Computed values

Task: estimate the PBEsol result for Pb1 Se1 Te1 Zn1 in R3m.
Answer: lowest zone-centre optic mode frequency (negative when imaginary) 34.68 cm^-1

Task: estimate the PBEsol result for ordered In0.5Al0.5P0.5Sb0.5 in Pmm2 (at a pressure of 2 GPa).
Answer: lattice parameter a 5.181 Å, unit cell dimension b 5.207 Å, cell parameter along the c axis 3.118 Å, ρ_calc 5.815 g cm⁻³ and avg. NN distance rNN 2.679 Å

Task: estimate the r²SCAN result for Bi1 Mn3 O6 in P63mc.
Answer: maximum spin magnetic moment on a single atom 3.760 μB

Task: estimate the PBEsol result for In5AlSb2As4 in Pmm2.
Answer: theoretical bandgap energy 0.00 eV

Q: What does SevenNet-0 (machine-learned potential) give for In1 N3 Sc2 in P-3m1?
A: The elastic tensor component C44 is 74.71 GPa.

Q: What does r²SCAN give for Be1 C1 Sn1 Te1 in I212121?
A: The lattice parameter a is 5.161 Å, the unit cell dimension b is 5.219 Å, the cell parameter along the c axis is 11.54 Å, the ρ_calc is 5.713 g cm⁻³ and the avg. NN distance rNN is 2.160 Å.

Task: estimate the r²SCAN result for fluorite-type AuGa2.
Answer: bulk modulus K 87 GPa

Q: What does r²SCAN+rVV10 give for Ag9 Au1 In2 in Cmmm (-1.6% uniaxial deformation along [100])?
A: The D(E) averaged from about 0.4 eV below to about 0.4 eV above EF is 0.274 states/eV per atom.

Q: What does PBE+D3 give for Sb2 Te3 in R-3m (remark: without LO-TO splitting)?
A: The top zone-centre optical mode is 165 cm^-1.
In experiments on Sb2 Te3 (R-3m), the highest zone-centre phonon is 165 cm⁻¹ (rhombohedral, Raman spectroscopy).

Q: What does PBE give for a two-dimensional structure of Ge1 Sb2 Te4 (biaxially strained in plane by +1%) (remark: doubtful)?
A: The E_vac − E_CBM is 4.40 eV.

Q: What does LDA give for N1 P1 Ti2 in P4/mmm (at a pressure of 9 GPa)?
A: The D(E) averaged from about 0.2 eV below to about 0.2 eV above EF is 0.539 states/eV per atom and the average Fermi velocity is 5.381 10⁵ m/s.

Q: What does r²SCAN give for a sheet of TiPt2S2Se4 (+2% uniaxial strain along a shortest lattice vector, other dimensions held)?
A: The avg. NN distance rNN is 2.447 Å, the height difference Δz between the highest and lowest atoms is 3.095 Å, the minimum distance from Se to its nearest neighbors is 2.474 Å and the distance from Se to its farthest first-shell neighbor is 2.650 Å.

Q: What does RPBE give for Ba1 Fe2 La1 O6 in Fm-3m (spin-polarized, FM)?
A: The D(E) averaged from about 0.2 eV below to about 0.2 eV above EF is 0.334 states/eV per atom, the spin polarisation of the electronic states near the Fermi level is -37.27 % and the maximum spin magnetic moment on a single atom is 3.061 μB.

Task: estimate the r²SCAN result for Nb1 S5 V1 in Pmn21 (remark: doubtful: it relaxed to a cell whose proportions differ from the given one's by over 8%).
Answer: mh* (harmonic average over directions) 1.129 m0

Q: What does rev-vdW-DF2 give for Br2 Cd1 F2 K2 in P4/mmm (cell parameters taken from K2CdF2I2)?
A: The theoretical Eg^dir is 3.281 eV.

Task: estimate the PBEsol result for N5 Sc4 Y1 in I4/m ((110)-plane biaxial strain: +1%).
Answer: cell parameter along the c axis 4.612 Å, ρ_calc 4.694 g cm⁻³, avg. NN distance rNN 2.215 Å, minimum distance from Sc to its nearest neighbors 2.187 Å, distance from Sc to its farthest first-shell neighbor 2.310 Å and out-of-plane strain normal to (110) -0.480 %

Q: What does PBE give for ordered Ge0.5Si0.5O2 in P63?
A: The conduction-band effective mass is 0.55 m0.

Task: estimate the PET-OMAD-S (machine-learned potential) result for MgZnO2 in Pmn21 (+2% biaxial strain in the (001) plane).
Answer: energy relative to the unstrained structure 5.456 meV atom⁻¹ and direction-averaged in-plane stress σip (positive for tension) 3.467 GPa

Q: What does PBEsol give for Na3 P1 S2 Se2 in Cc (ordered P1 structure) (remark: doubtful: the cells may differ in a second way, such as a distortion that only some of them made, so their differences needn't come from the stated change)?
A: The ΔE vs. Fmm2 order is 1.999 meV atom⁻¹.

Task: estimate the PBE result for β-quartz SiO2 ((0001)-plane biaxial strain: -3%).
Answer: energy relative to the unstrained structure 10.73 meV atom⁻¹ and direction-averaged in-plane stress σip (positive for tension) -4.084 GPa

Task: estimate the PET-MAD-S 1.6+D3(BJ) (machine-learned potential) result for Mg4SiGe in P4/mmm (+1.5% uniaxial strain along [100]) (remark: without LO-TO splitting).
Answer: top zone-centre optical mode 347 cm^-1

Q: What does PBE+D3(BJ) give for berndtite (SnS2) in P-3m1 ((0001)-plane biaxial strain: +2.4%) (remark: doubtful)?
A: The total (electronic + ionic) dielectric constant is 16.8.
When unstrained SnS2 (P-3m1) is measured, the static permittivity is 6.2 (along c).

Q: What does GFN1-xTB (tight binding) give for C3 Ge2 Pb1 Si4 in I-4m2?
A: The theoretical bandgap energy is 0.00 eV.

Q: What does PBE give for Bi1 O4 V1 in Cmmm?
A: The atomic volume is 13.1 A^3/atom.
Experiment gives Bi1 O4 V1 (Pbcn) a volume of 13.44 Å³/atom (diffraction).